First-principles data

Within PET-MAD-S 1.6 (machine-learned potential), LiCuFBr (R3m) (remark: without LO-TO splitting) is found to have a highest zone-center phonon of 347 cm-1.
Within DFT-PBEsol, Li4PCl (R-3m) (-3% biaxial strain in the (0001) plane) (remark: without LO-TO splitting) is found to have a highest zone-center phonon of 519 cm-1.
Si2N2O (Cmc21) (-3% biaxial strain in (010), no Poisson relaxation) was studied in DFT-PBEsol (remark: without LO-TO splitting), where its highest zone-center phonon equals 1080 cm-1.
Within PET-MAD-S 1.6 (machine-learned potential), MgHgS2 (R3m) (-2.4% uniaxial strain along [11-20]) (remark: without LO-TO splitting) is found to have a highest zone-center phonon of 334 cm-1.
LaScMn2O6 (P-3m1) was studied in MACE-MPA-0 (machine-learned potential) (remark: without LO-TO splitting), where its highest zone-center phonon equals 682 cm-1.
Within DFT-PBEsol, w-BN (P63mc) (remark: without LO-TO splitting) is found to have a highest zone-center phonon of 1117 cm-1. As measured, BN (hexagonal, AA' stacking, P63/mmc) has a highest zone-centre phonon of 1366 cm⁻¹ (Raman spectroscopy).
Ta2W2CN (P2/m) was studied in MACE-MPA-0 (machine-learned potential) (remark: without LO-TO splitting), where its highest zone-center phonon equals 498 cm-1.
A sheet of GeS (+2% biaxial strain in its plane) was studied in rVV10 (remark: without LO-TO splitting), where its highest zone-center phonon equals 326 cm-1.
An atomically thin sheet of BiSbSe3 (+1.2% in-plane biaxial strain) was studied in PET-MAD-S 1.6+D3(BJ) (machine-learned potential) (remark: without LO-TO splitting), where its highest zone-center phonon equals 200 cm-1.
orthorhombic BaTiO3 (+0.75% biaxial strain parallel to (010)) was studied in DFT-PBEsol (remark: without LO-TO splitting), where its highest zone-center phonon equals 520 cm-1. Experiment gives unstrained BaTiO3 (Amm2) a highest zone-centre phonon of 532 cm⁻¹ (Raman scattering).
chalcopyrite MgSiN2 (I-42d) was studied in DFT-PBEsol (remark: without LO-TO splitting), where its highest zone-center phonon equals 866 cm-1. Measurements on MgSiN2 (wurtzite-derived orthorhombic, Pna21) find a highest zone-centre phonon of 1026 cm⁻¹ (powder, Raman).
InAlO3 (P63/mmc) was studied in PET-OMat-S (machine-learned potential) (remark: without LO-TO splitting), where its highest zone-center phonon equals 746 cm-1.
ordered Mg0.5Zn0.5O (R-3m) (+1.5% [11-20] uniaxial strain) was studied in DFT-r2SCAN (remark: without LO-TO splitting), where its highest zone-center phonon equals 630 cm-1.
Cd2Au (I4/mcm) was studied in DFT (LDA) (remark: without LO-TO splitting), where its highest zone-center phonon equals 198 cm-1.
HfZr (P-6m2) was studied in PET-OMat-S (machine-learned potential) (remark: without LO-TO splitting), where its highest zone-center phonon equals 117 cm-1.
Within DFT-r2SCAN, a sheet of SnO (remark: without LO-TO splitting) is found to have a highest zone-center phonon of 637 cm-1.
Within GFN1-xTB (tight binding), CuPt-ordered In2PAs (R3m) (remark: without LO-TO splitting) is found to have a highest zone-center phonon of 327 cm-1.
Within EAM (force field), ordered W0.8Mo0.2 (R-3m) (remark: without LO-TO splitting) is found to have a highest zone-center phonon of 248 cm-1.
antifluorite Mg2Sn (Fm-3m) was studied in vdW-DF-cx (remark: without LO-TO splitting), where its highest zone-center phonon equals 231 cm-1. As measured, Mg2Sn (Fm-3m) has a highest zone-centre phonon of 221 cm⁻¹ (antifluorite, ceramic, 300 K, Raman spectroscopy).
Within DFT (LDA), RhAgCd2 (Fm-3m) (remark: without LO-TO splitting) is found to have a highest zone-center phonon of 180 cm-1.
Within SevenNet-l3i5 (machine-learned potential), ScNbMo2Fe2 (Imm2) (remark: without LO-TO splitting) is found to have a highest zone-center phonon of 317 cm-1.
Within Stillinger-Weber (force field), ordered Cd0.5Hg0.5Se (P-4m2) (-4.5% biaxial strain parallel to (001)) (remark: without LO-TO splitting) is found to have a highest zone-center phonon of 254 cm-1.
YPtBi (F-43m) (+1% uniaxial strain along [111]) was studied in DFT-PBE (remark: without LO-TO splitting), where its highest zone-center phonon equals 153 cm-1.
CdI2-type HfSe2 was studied in optB88-vdW (remark: without LO-TO splitting), where its highest zone-center phonon equals 220 cm-1.